First-principles data

HSE06 hybrid DFT run on trigonal Bi2 K3 Lu1 O8 (space group P3̄m1) finished: calculated lowest direct band-gap energy E_dir = 3.036 eV
HISS run on tetragonal Cs2 Ge1 Mg1 Te4 (space group I4̄2m) finished: calculated lowest direct band-gap energy E_dir = 2.325 eV, hole eff. mass (directional harmonic avg.) = 0.553 m_0
r2SCAN meta-GGA run on orthorhombic Hg1 Mg3 S3 Te1 (space group Pmm2) finished: calculated lowest direct band-gap energy E_dir = 1.333 eV
DD-r2SCANH+SOC run on tetragonal ordered AuBr₀.₅I₀.₅ (space group P4̄2₁m) finished: calculated lowest direct band-gap energy E_dir = 2.766 eV
HSEsol run on zircon-type lutetium vanadate, at p = 6 GPa finished: calculated lowest direct band-gap energy E_dir = 4.469 eV [lab value: LuVO4 (I41/amd) at ambient pressure: band gap = 3.79 eV (normal-incidence reflectance maximum)]
HSE06 hybrid DFT run on tetragonal Ac1 Ga1 O4 Sr1 (space group I4mm) finished: calculated lowest direct band-gap energy E_dir = 5.075 eV
HSE06 hybrid DFT run on trigonal O6 Sn2 Zr1 (space group P3̄1m) finished: calculated lowest direct band-gap energy E_dir = 4.968 eV
DD-RSH-CAM run on Te4Sb3AsCl4 (space group Cm) finished: calculated lowest direct band-gap energy E_dir = 1.214 eV
HSE06 hybrid DFT run on HgCd4STe4 (space group R3m), on the lattice of HgZn4STe4 finished: calculated lowest direct band-gap energy E_dir = 0.809 eV
HSEsol run on wolframite-type magnesium wolframate, under +3.38% shear between [100] and [010] finished: calculated lowest direct band-gap energy E_dir = 4.903 eV [lab value: unstrained MgWO4 (wolframite, monoclinic, P2/c): band gap = 4.06 eV]
HSE06 hybrid DFT run on tetragonal ordered Sc₀.₅Al₀.₅N (space group P4/mmm), +1.2% biaxial strain parallel to (001) finished: calculated lowest direct band-gap energy E_dir = 1.862 eV, strain energy = 3.853 meV atom⁻¹, mean biaxial stress (tension positive) = 5.184 GPa
MS-B86bl run on triclinic F2 Ni1 O2 (space group P1̄) finished: calculated lowest direct band-gap energy E_dir = 1.080 eV